Simulation summary

[r²SCAN] ZnBe2Te3 (Cc), (010) slab: ionization potential (IP) = 5.44 eV
[HSE] Fe3O2(O2)3 (R-3m): calculated minimum direct band gap = 0.08 eV, calculated density = 4.13 g cm⁻³, decomposition energy (negative if stable) = 361 meV/atom
[HSE06+D3] Cu2Ga2Te3S (C2): calculated bandgap = 1.65 eV
[r²SCAN] CaAu (Cmcm), (101) slab: specific surface energy = 0.70 J/m^2
[r²SCAN] CaGa (Cmcm): modulus of rigidity = 27 GPa, Young's modulus = 66 GPa
[r²SCAN] Ce2Ni5Ga5 (Pmmm) (remark: the magnetic order is undecided): magnetic moment = 0.00 μB/atom
[r²SCAN+rVV10] MnP-type zirconium monotelluride: magnetic moment = 0.00 μB/atom
[r²SCAN] NiAs-type platinum monobismuthide: magnetic moment = 0.00 μB/atom
[r²SCAN] LaRuSi3 (I4mm): formation enthalpy = -0.73 eV atom⁻¹
[r²SCAN+rVV10] α-LiMgP, (110) slab: specific surface energy = 0.95 J/m^2
[r²SCAN+rVV10] PrInTe2 (R-3m): incompressibility = 31 GPa
[r²SCAN+rVV10] CsLiCl2 (P4/nmm): magnetic moment = 0.00 μB/atom
[r²SCAN] Sc3MgCo2 (P4/mmm): largest atomic magnetic moment = 1.32 Bohr magnetons, magnetisation μ_0M = 0.11 T, abs((N_↑ − N_↓)/(N_↑ + N_↓)) at E_F = 86.2 %, magnetic energy difference ΔE = E_other − E_FM (lowest-energy other order) = 12 meV per magnetic atom
[r²SCAN] CaAgAsO4 (Cmcm): cell volume per atom = 13.9 Å3/atom
[r²SCAN] MgCdZn2S4 (I-42m): cell volume per atom = 21.6 Å3/atom
[rev-vdW-DF2] Bi2Ge3Se6 (R3m): cell volume per atom = 25.8 Å3/atom
[r²SCAN] Ti5Sb (C2/m), (001) slab: workfunction = 3.79 eV
[r²SCAN] Heusler Co2TaGa, (110) slab: specific surface energy = 2.59 J/m^2
[r²SCAN] Fe7Al12 (P-1), (01-2) slab: workfunction = 4.30 eV
[r²SCAN] MnP-type iron monophosphide: incompressibility = 169 GPa; vs experiment: bulk modulus 205 GPa (MnP-type orthorhombic, high-pressure diffraction)
[HSE] indium vanadate-III: calculated minimum direct band gap = 4.71 eV
[r²SCAN+rVV10] Ba(H2Se)(SeH)2 (Pmc21): modulus of rigidity = 9 GPa, Young's modulus = 24 GPa
[r²SCAN, quasi-harmonic to first order] ScAl3N4 (Cm): average linear CTE at room temperature (r2SCAN) = 3.3 10⁻⁶/K, r2SCAN average linear TEC in the range 300–1000 K = 5.1 10⁻⁶/K, average Grüneisen parameter at room temperature (r2SCAN) = 0.76, thermal pressure coefficient αK_T at room temperature calculated with r²SCAN = 1.80 MPa/K
[HSE06 with spin-orbit coupling] CdZnSn2Sb4 (I-4): calculated bandgap = 0.07 eV